Calculated properties

| crystal | symmetry | experiment | method | remark | result |
|---|---|---|---|---|---|
| K₂NaPuF₆ | #225 | - | HSE06 | - | theoretical electronic band gap 3.2 eV |
| B₂H₆ (diborane(6)) | #14 | volume = 9.92 Å³/atom (diffraction) | r2SCAN+rVV10 | - | V/N 9 A^3/atom |
| VFe₂Be | #225 | - | r2SCAN | - | largest atomic magnetic moment 0.87 μ_B; saturation magnetization 0.28 T; magnitude of the spin polarisation of the Fermi-level density of states 94 % |
| KLiTiF6 | Cmcm | - | r2SCAN+U | - | net magnetic moment μ 0.0 μ_B/atom |
| AgCd₂ScTe₄ | #160 | - | r2SCAN | - | net magnetic moment μ 0.0 μ_B/atom |
| CsIrSe₂ | #194 | - | PBE | - | heat of formation -0.6 eV per atom |
| K₂PdI₂Br₄ | #44 | - | r2SCAN | - | net magnetic moment μ 0.0 μ_B/atom |
| TlSmTe₂ | #166 | - | r2SCAN+rVV10 | - | V/N 35 A^3/atom |
| Ni₃InAlSe₂ | #166 | - | r2SCAN | the magnetic order is undecided | largest atomic magnetic moment 0.10 μ_B; saturation magnetization 0.03 T; magnitude of the spin polarisation of the Fermi-level density of states 22 %; energy of the lowest non-ferromagnetic order relative to the ferromagnetic state 0.7 meV per magnetic atom |
| Hf₂Zr₂In | #65 | - | r2SCAN | - | volumetric mass density 9.81 g/cm3; cohesion energy 5.46 eV per atom; electronic density of states at the Fermi level N(E_F) 0.78 per eV per atom |
| ordered Ba₀.₅Ca₀.₅MnO₃ | #190 | - | r2SCAN | - | largest atomic magnetic moment 2.39 μ_B; saturation magnetization 0.00 T; energy of the lowest non-ferromagnetic order relative to the ferromagnetic state -97 meV per magnetic atom |
| AgHgPd₂Te₂ | #99 | - | r2SCAN+rVV10 | - | heat of formation -0.2 eV per atom |
| La₂CeO₅ | #62 | - | r2SCAN | - | volumetric mass density 7.12 g/cm3; energy above the lowest-energy combination of other phases 15 meV per atom; cohesion energy 6.94 eV per atom |
| Sr₂CoO₄ | #11 | - | r2SCAN | - | volumetric mass density 4.38 g/cm3; energy above the lowest-energy combination of other phases 57 meV per atom; cohesion energy 5.07 eV per atom |
| SrRh₂As₂ | #14 | - | r2SCAN | - | volumetric mass density 7.28 g/cm3; energy above the lowest-energy combination of other phases -25 meV per atom; cohesion energy 4.58 eV per atom; electronic density of states at the Fermi level N(E_F) 0.319 per eV per atom |
| LiTaS₂ | #160 | - | HSE06 | - | theoretical electronic band gap 1.2 eV |
| PtGeS | R3 | - | r2SCAN | - | energy above the lowest-energy combination of other phases -209 meV per atom |
| CeMgF₆ | #225 | - | r2SCAN | - | V/N 18 A^3/atom |
| ilmenite-type cadmium metagermanate | - | CdGeO3 (C2/c): volume = 12.98 Å³/atom (diffraction) | r2SCAN | - | V/N 11 A^3/atom |
| CrWCl₆ | #146 | - | r2SCAN+U | the magnetic order is undecided | largest atomic magnetic moment 2.82 μ_B; saturation magnetization 0.35 T; energy of the lowest non-ferromagnetic order relative to the ferromagnetic state 0.0 meV per magnetic atom |
| Ag₂GeTe₃ | #9 | Ag2GeTe3 (phase not stated): band gap = 0.25 eV (thermal gap, transport) | r2SCAN+rVV10 | - | theoretical electronic band gap 0.2 eV |
| Cs₂RbTaS₄ | #62 | - | HSE06 | - | theoretical direct band gap 3.98 eV; theoretical band gap including spin-orbit coupling 3.96 eV; volumetric mass density 3.76 g/cm3; energy above the lowest-energy combination of other phases 8 meV per atom |
| La₂AlAs | #63 | - | r2SCAN | - | heat of formation -1.1 eV per atom |
| SrNi₂AcO₆ | #225 | - | r2SCAN | - | V/N 11 A^3/atom |